Crystal & Symmetry & System & expt. & Method & Result \\
\hline
AgCuO₂ & C2/m, monoclinic & - & - & PBEsol & formation enthalpy -0.4 eV per atom \\
Ge2TeSe & P63mc & - & - & r2SCAN+rVV10 & density 5.61 g cm⁻³; ΔE vs. competing phases 14 meV per atom; cohesive energy 3.46 eV per atom \\
HfSe2 & R-3m & - & HfSe2 (1T octahedral layered, P-3m1): band gap = 1.13 eV & r2SCAN+D4 & calculated energy band gap 0.9 eV \\
Si7PH7 & P1 & - & - & r2SCAN+rVV10 & CBM effective mass 0.39 m₀ \\
CdCsP & P4/nmm, tetragonal & - & - & r2SCAN+rVV10 & formation enthalpy -0.5 eV per atom \\
AsPS₃ & C2, monoclinic & - & - & r2SCAN, of the electrons alone & birefringence 0.674; refractive index n 2.472 \\
Br₄Ga₂I₃K & Cm, monoclinic & - & - & r2SCAN+rVV10 & density 3.91 g cm⁻³; ΔE vs. competing phases 54 meV per atom; cohesive energy 2.70 eV per atom \\
TiIrGe & Pnma & - & - & r2SCAN, from the Fermi surface & ⟨ωp⟩ 2.62 eV \\
As₃KMg₂Zn₂ & P4̄m2, tetragonal & - & - & r2SCAN & cell volume per atom 23 Å3/atom \\
CGeNb₃ & Cmcm, orthorhombic & - & - & r2SCAN & K0 220 GPa \\
Li₂PdSn & F4̄3m, cubic & - & - & r2SCAN & density 6.24 g cm⁻³; ΔE vs. competing phases -28 meV per atom; cohesive energy 3.22 eV per atom; DOS(EF) 0.33 per eV per atom \\
BaBiClO₂ & Cmcm, orthorhombic & - & - & r2SCAN, quasi-harmonic to first order & r2SCAN-calculated average linear thermal expansivity at T = 300 K 20.1 ppm/K; mode-averaged Grüneisen parameter at 300 K calculated with the r²SCAN functional 1.36 \\
AuPtRa₂ & Amm2, orthorhombic & - & - & r2SCAN & calculated energy band gap 0.0 eV \\
Al₄LaNi & Cmcm, orthorhombic & compare: mixture & - & LDA & DFT-LDA bandgap Eg 0.00 eV \\
Br₂CLa₂ & R3̄m, rhombohedral & - & - & rev-vdW-DF2 & magnetization M 0.0 μB/atom \\
Ca2Cu2Cl & P63/mmc & - & - & r2SCAN+rVV10 & density 3.59 g cm⁻³; ΔE vs. competing phases 31 meV per atom; cohesive energy 3.67 eV per atom; DOS(EF) 0.37 per eV per atom \\